According to r²SCAN, triclinic CuAg3Cd2Ge2S2Te6 (space group P1, #1) (at 2 GPa) has an atomic volume of 27.6 Å³/atom.

At the MACE-MPA-0 (machine-learned potential) level, rhombohedral HfSn3S7Se (space group R3m, #160) ((0001) in-plane biaxial strain of -0.8%) shows a total energy per atom referenced to zero strain of 0.879 meV per atom and an average in-plane stress (tensile positive) of -0.725 GPa.

At the SCAN level, hexagonal RbKNaSb (space group P-6m2, #187) shows an atomic volume of 39.3 Å³/atom.

According to PBEsol, hexagonal WTiCrC3 (space group P-6m2, #187) (P-6m2 ordering, 0% unlike pairs) has a crystallographic density D_x of 9.207 g cm⁻³, a mean distance to the closest neighbouring atom of 2.101 Å, a unit-cell parameter a of 2.864 Å and a unit-cell parameter c of 16.23 Å.

At the PBEsol level, wurtzite InN (space group P63mc, #186) ((0001) in-plane biaxial strain of +2.25%) shows a total energy per atom referenced to zero strain of 11.36 meV per atom and an average in-plane stress (tensile positive) of 5.221 GPa.

Experimentally, Ga2S3 (Cc) has a volume of 21.34 Å³/atom (294 K, diffraction). At the r²SCAN level, monoclinic Ga2S3 shows an atomic volume of 21.9 Å³/atom.

Experimentally, unstrained Cu3PSe4 (Pmn21) has a band gap of 1.35 eV (optical band gap). According to GW (G0W0@r²SCAN), Cu3PSe4 (space group Pmn21) (+3% uniaxial strain along [100]) (remark: doubtful: the result may owe much to the strain of another method's geometry) has a calculated E_g^dir of 0.581 eV.

At the PBEsol level, trigonal PbSi5C3Ge3 (space group P3m1, #156) shows an atomic volume of 15.6 Å³/atom.

At the HSE06 level, tetragonal Zr2Hf4TaMoGe4 (space group I4mm, #107) shows a calculated VBM–CBM gap of 0.00 eV.

According to PBEsol, monoclinic La4Co4AlGa (space group C2, #5) (same cell size and shape as La4Ru4AlGa) has a DOS within ~0.2 eV of E_F of 0.908 states/eV per atom.

According to PBEsol, monoclinic Rb2NiPbO4 (space group P2/m, #10) (remark: doubtful: the gap is so narrow that the bands may be inverted) has a hole conductivity effective mass (directional harmonic mean) of 1.449 mₑ.

According to SevenNet-l3i5 (machine-learned potential), Al2AsSb (space group R3m) (remark: without LO-TO splitting) has a highest phonon wavenumber at q = 0 (without LO–TO splitting) of 348 cm-1.